Computed values

[MS2] TaV2MoO6 in R3 (remark: doubtful: the cells may differ in a second way, such as a distortion that only some of them made, so their differences needn't come from the stated change): net magnetic moment μ = 0.50 μB/atom
[PBEsol] rhombohedral intermetallic Zr₂VAl₃ in R-3m, No. 166, opposite spins on successive (10-11) layers: net magnetic moment μ = 0.00 μB/atom
[LDA] trigonal Ba₃CoV₂O₉ (barium cobalt vanadium oxide) in P-3m1, No. 164: net magnetic moment μ = 0.20 μB/atom
[MS-PBEl] rhombohedral Ba₆Re₂N₆O in R-3, No. 148: net magnetic moment μ = 0.00 μB/atom
[HSE06] CdCrSi4O10 in P4/ncc: net magnetic moment μ = 0.25 μB/atom
[HSE06+D3(BJ)] trigonal Hf₂VS₂Se₄ in P-3m1, No. 164, +1.6% axial strain along [0001] at fixed cross-section: net magnetic moment μ = 0.11 μB/atom
[SCAN] TlMnBr3 in Pm-3m, on the lattice of TlMnCl3: net magnetic moment μ = 0.00 μB/atom
[WC] orthorhombic intermetallic Fe₅CoZn₂ in Pbam, No. 55: net magnetic moment μ = 1.78 μB/atom
[HISS] PrNiSi in P4/nmm: net magnetic moment μ = 0.82 μB/atom
[PBEsol] rhombohedral ZnNiO₂ (zinc nickel oxide) in R3m, No. 160, ↑↑↓↓: net magnetic moment μ = 0.00 μB/atom
[LDA] cubic intermetallic TaCo₂ in Fd-3m, No. 227, with the lattice vectors of PuCo₂: net magnetic moment μ = 0.24 μB/atom
[PBEsol] CrB-type manganese monoboride, +1% isotropic strain within the (001) plane: net magnetic moment μ = 0.84 μB/atom [lab value: unstrained MnB (Cmcm): saturation moment per atom 0.77 μB (10 K, vibrating-sample magnetometry)]